Q: What does PBE give for the (010) surface of Pt3Se2Te4 (Cm) (6.0 Å film)?
A: The work function φ is 5.12 eV.

Q: What does PBE+D3(BJ) give for Zn substituting for Al (site 2 of 4) in Al4Se3S (P3m1) (1 in 16) (remark: doubtful: the moment doesn't fit the electron count, so bands are partly filled on this k-mesh)?
A: The total magnetization of the cell is 0.556 μ_B and the maximum spin magnetic moment on a single atom is 0.026 μ_B.

Q: What does LDA give for a neutral Hf vacancy in HfSiO4 (F-43m) (24-site supercell)?
A: The total magnetization of the cell is 4 μ_B and the maximum spin magnetic moment on a single atom is 0.643 μ_B.

Task: estimate the r2SCAN result for the (11-20) surface of NiAs-type NiBi (P63/mmc) (4.1 Å film).
Answer: surface energy γ 0.56 J m⁻²

Task: estimate the r2SCAN result for the (11-20) face of CsLuS2 (R-3m) (7.9-Å-thick slab).
Answer: surface energy γ 0.53 J m⁻²

Q: What does HSE06@PBE give for the (11-20) face of Cd2MgSeTe2 (P3m1) (6.8-Å-thick slab)?
A: The theoretical min. direct gap is 2.349 eV.

Q: What does r2SCAN give for a Hf atom occupying a Zr lattice site in TiZrCN (R3m) (1 in every 7 substituted) (remark: doubtful)?
A: The substitutional energy is -0.24 eV.

Task: estimate the PBE result for SnGe2O6 (C2).
Answer: ρ 3.082 g/cm³, average nearest-neighbor distance 1.794 Å, b lattice parameter 9.370 Å, unit-cell parameter c 5.666 Å, conventional unit cell angle β 97.78 degrees and Sn–neighbour distance averaged over the 4 closest atoms 1.957 Å

Task: estimate the PBEsol result for the (010) surface of NbMn (Cmmm) (8.9 Å film).
Answer: average nearest-neighbor distance 2.527 Å, vertical distance between the film's topmost and bottommost nuclei 6.886 Å and shortest interatomic contact 2.483 Å

Task: estimate the PBE0 result for CdMgHg2STe3 (Pm) (remark: doubtful: it includes the strain energy of another functional's geometry).
Answer: alloy formation enthalpy from the Pmm2 parent compounds CdHg3STe3 and CdMg3STe3 6.590 meV atom⁻¹

Q: What does PBE give for the (100) face of LiFeAs (P4/nmm) (3.8-Å-thick slab)?
A: The N(E) within ~0.2 eV of EF is 0.545 states/eV per atom, the electron spin polarization in an energy window around EF is 24.14 % and the maximum spin magnetic moment on a single atom is 2.089 μ_B.

Task: estimate the HSE06@PBE result for the (10-11) face of ilmenite-type LiNbO3 (17.3-Å-thick slab).
Answer: theoretical band gap 5.59 eV
Measurements on bulk LiNbO3 (trigonal, R3c) find a band gap of 4.0 eV.

Task: estimate the PBE+D3(BJ) result for In2SeS (P-3m1).
Answer: volume 27.9 Å³/atom

Task: estimate the PBEsol result for the (11-20) face of Cd5S2SeTe2 (R3m) (6.5-Å-thick slab).
Answer: surface energy γ 0.31 J m⁻²

Task: estimate the RPBE result for an As atom occupying a Ge lattice site (site 1 of 2) in Ge2Sn3 (C2/m) (1 in every 12 substituted).
Answer: N(E) within ~0.4 eV of EF 0.211 states/eV per atom

Q: What does revPBE+D3(BJ) give for the (11-20) face of ZnSiN2 (R-3m) (7.1-Å-thick slab) (remark: doubtful: the cell's symmetry or starting geometry may have kept it from a lower structure)?
A: The conduction band minimum below the vacuum level is 3.89 eV.

Q: What does PBE give for a neutral S vacancy (site 5 of 5) in a sheet of W3S5Se (27-atom cell, chemical potentials of the pure elements) (remark: doubtful: it includes the strain energy of another functional's geometry)?
A: The defect formation energy is 2.72 eV.

Q: What does r2SCAN give for TiAlO3 (R3c)?
A: The N(E) within ~0.4 eV of EF is 0.458 states/eV per atom, the electron spin polarization in an energy window around EF is 99.85 % and the maximum spin magnetic moment on a single atom is 0.713 μ_B.

Task: estimate the HSEsol result for CdHgZnS3 (Cm).
Answer: theoretical largest Eg near the Fermi energy 1.593 eV and theoretical E_gap (HOMO-LUMO) 1.593 eV

Q: What does PBEsol give for a neutral Sn vacancy in bct Sn (I4/mmm) (32-atom cell) (remark: doubtful: the k-mesh, or the interpolation on it, may be too coarse)?
A: The N(E) within ~0.4 eV of EF is 0.613 states/eV per atom.

Task: estimate the PBEsol result for neutral Mg on the Zn site (site 2 of 2) in Mg2CdZnTe4 (P1) (32-atom cell, chemical potentials of the pure elements) (remark: doubtful: it includes the strain energy of another functional's geometry).
Answer: defect formation energy -1.06 eV

Task: estimate the HSE06 result for a P atom occupying an O lattice site (next to 1 Ga and 3 Sc) in ScInGa2O6 (P-3m1) (1 in every 18 substituted).
Answer: theoretical largest Eg near the Fermi energy 0.862 eV, theoretical E_gap (HOMO-LUMO) 0.000 eV, total magnetization of the cell 1 μ_B and maximum spin magnetic moment on a single atom 0.354 μ_B

Task: estimate the HSE06@PBE result for a two-dimensional (2D) nanosheet of MoWS4 (Cm) (layer count 1).
Answer: theoretical band gap 2.37 eV
In the lab, MoWS4 (alloy, P63/mmc) shows a band gap of 2.2 eV (1 layer, 300 K, scanning tunnelling spectroscopy).

Q: What does PBEsol give for TaAs (I41md)?
A: The unit cell dimension a is 3.432 Å, the unit-cell parameter c is 11.61 Å, the ρ is 12.43 g/cm³, the average nearest-neighbor distance is 2.598 Å and the As–neighbour distance averaged over the 6 closest atoms is 2.604 Å.
Measurements on TaAs (I41md) find a = 3.431, c = 11.625 Å.

Q: What does r2SCAN give for neutral interstitial Ar in Ge (Ia-3) (32-site supercell)?
A: The N(E) within ~0.4 eV of EF is 0.194 states/eV per atom.

Task: estimate the PBEsol result for the (11-20) face of InBP2 (R3m) (3.6-Å-thick slab).
Answer: theoretical band gap 1.18 eV

Q: What does PBE+D3(BJ) give for a two-dimensional (2D) nanosheet of CdCl2 (R-3m) (layer count 1)?
A: The cleavage energy Ecl is 0.19 J m⁻².

Q: What does PBE+D3(BJ) give for VS2 (P63/mmc)?
A: The unit cell dimension a is 3.136 Å and the unit-cell parameter c is 11.57 Å.

Q: What does r2SCAN give for Hg7S2Te5 (Cm)?
A: The unit cell dimension a is 19.54 Å, the b lattice parameter is 4.537 Å, the unit-cell parameter c is 11.07 Å, the ρ is 7.665 g/cm³, the average nearest-neighbor distance is 2.704 Å and the conventional unit cell angle β is 111.6 degrees.

Task: estimate the r2SCAN result for an Ag atom occupying a Mg lattice site in MgHfB4 (Pmmm) (1 in every 4 substituted).
Answer: N(E) within ~0.4 eV of EF 0.204 states/eV per atom

Task: estimate the LDA result for K2PdBrCl3 (Amm2) (remark: doubtful: it includes the strain energy of another functional's geometry).
Answer: alloy formation enthalpy from the P4/mmm parent compounds K2PdBr4 and K2PdCl4 0.591 meV atom⁻¹

Q: What does rSCAN give for a Ge atom occupying a P lattice site in Al2PAs (R3m) (biaxially strained by +1.2% in the (0001) plane ({111} in cubic notation), substituted fraction 1/7)?
A: The maximum spin magnetic moment on a single atom is 0.097 μ_B.